DFT results

RaPbWO6 (space group P312) by HSE06 hybrid DFT => calculated band gap Eg 2.53 eV
V3Cr5 (space group P4/mmm) by HSE06 hybrid DFT => calculated band gap Eg 0.00 eV
Sc₂S (space group P4/nmm, no. 129), +1.5% (100) biaxial strain by HSE06 hybrid DFT => calculated band gap Eg 0.00 eV
Sn₅Pb₄Si₃ (space group P3m1, no. 156), at the lattice parameters of Sn₅Ge₄Si₃ by DFT (PBEsol) => calculated band gap Eg 0.00 eV
BaAg₂PtAu (space group I4mm, no. 107) by r2SCAN+SOC => calculated band gap Eg 0.00 eV
Pb₂SeTe (space group R3̄m, no. 166), biaxially strained by +3% in the (0001) plane, cell otherwise fixed by r2SCAN meta-GGA => calculated band gap Eg 0.85 eV; vs experiment: unstrained PbSe0.5Te0.5 (alloy, Fm-3m): band gap = 0.3 eV (300 K, optical gap)
Sc₂Te₃ (space group R3̄c, no. 167) by HSE06 hybrid DFT => calculated band gap Eg 1.04 eV
MnCr2SnO6 (space group R3) by AM05 => calculated band gap Eg 0.77 eV
MgTaRuIr (space group F4̄3m, no. 216) by DFT-LDA => calculated band gap Eg 0.00 eV
211 MAX phase V₂AlC, -1.5% (112̄0) biaxial strain by HSE06 hybrid DFT => calculated band gap Eg 0.00 eV; vs experiment: unstrained V2AlC (MAX phase, P63/mmc): band gap = 0 eV (a metal, no gap)
Si4C3Ge (space group P-43m), +1.5% biaxial strain in the (001) plane by r2SCAN meta-GGA => calculated band gap Eg 0.00 eV
AcZn₂PN₄ (space group I4̄2m, no. 121), +2.25% (100) biaxial strain by HSE06 hybrid DFT => calculated band gap Eg 2.51 eV